First-principles data

r2SCAN predicts that TiCu4 (Pnma) has a mean atomic volume of 12.3 A^3/atom. PBE gives Y2ScIn3 (P-3m1, #164) a mean atomic volume of 25.4 A^3/atom. r2SCAN+rVV10 gives NaIn4Br5 (Immm, #71) a mean atomic volume of 30.4 A^3/atom. Measurements on YF3 (Pnma) find a volume of 11.95 Å³/atom (diffraction). r2SCAN0 gives yttrium(III) fluoride (YF3) (P63cm, #185) a mean atomic volume of 11.3 A^3/atom.